Calculated properties

vdW-DF2 run on Co6Mn4SiGe (#38) finished: net magnetic moment μ = 1.51 μ_B/atom
DFT (PBEsol) run on Nb8Ta3 (#12) finished: density of states within about 0.4 eV of the Fermi energy = 1.375 states/eV per atom, G_VRH = 41.99 GPa, Young's modulus (Voigt–Reuss–Hill average) = 117.3 GPa, ν_VRH = 0.397, polycrystalline longitudinal elastic wave velocity v_l = 4.705 km s⁻¹, transverse sound velocity v_t of the polycrystalline aggregate = 1.948 km s⁻¹
DFT (PBEsol) run on Ga4PtIr3 (#123), neutral vacant Ga site (Vac_Ga) (14-fold site), 32-atom cell finished: density of states within about 0.4 eV of the Fermi energy = 0.312 states/eV per atom
r2SCAN meta-GGA run on CaRbCsCl4, slab model of the (100) surface, about 8 Å thick, with Sr for the outermost Ca finished: theoretical E_g^dir = 5.358 eV
PBEsol+U run on Ag2CrO2 (P-3m1), (10-10) surface, 5.0 Å film finished: work function φ = 4.94 eV
PBEsol+SOC run on (0001)-oriented Ir3Cr surface (#194), 4.3 Å film finished: net magnetic moment μ = 0.44 μ_B/atom
TM run on PdAl (P213), Mn substituting for Pd, 1 in 32 finished: density of states within about 0.4 eV of the Fermi energy = 0.248 states/eV per atom, spin polarisation near the Fermi level = -11.81 %, net μ_spin per cell = 3.957 μB, largest atomic spin magnetic moment = 3.537 μB
DFT (PBEsol) run on Hf5Bi4 (I4/m), (001) surface, 7.6 Å film finished: density of states within about 0.2 eV of the Fermi energy = 0.926 states/eV per atom
HSE06@PBE run on Bi2Sb2Te3Se3, ultrathin sheet finished: theoretical band-gap energy = 0.78 eV
DFT (PBEsol) run on Ag4LaMg5 (#123) finished: mean atomic volume = 19.9 Å³/atom
HSE06 hybrid DFT run on (1 0 1)-oriented Nb3B2 surface (#127), 7.2 Å film finished: theoretical band-gap energy = 0.00 eV [experiment: bulk Nb3B2 (P4/mbm): band gap 0 eV (metallic, no gap)]
optPBE-vdW run on Ni2Ta (#69) finished: mean atomic volume = 13.4 Å³/atom [experiment: Ni2Ta (I4/mmm): volume 13.23 Å³/atom (diffraction)]
HSEsol run on Al4Ni2CoIr (#166) finished: density of states within about 0.4 eV of the Fermi energy = 0.177 states/eV per atom, spin polarisation near the Fermi level = 35.25 %, largest atomic spin magnetic moment = 1.521 μB
r2SCAN meta-GGA run on (0 1 0)-oriented Al2GaSb3 surface (#9), 19.5 Å film finished: surface energy = 0.61 J m-2
HSE06 hybrid DFT run on Ga2GeO5 (Pnnm), Nb substituting for Ge, 1 in 4 finished: theoretical max. energy gap near E_F = 3.741 eV, theoretical E_gap (HOMO-LUMO) = 0.680 eV, net μ_spin per cell = 1 μB
PBEsol+SOC run on Cu2PuSi2 (#139) (remark: not the ground state) finished: theoretical band-gap energy = 0.00 eV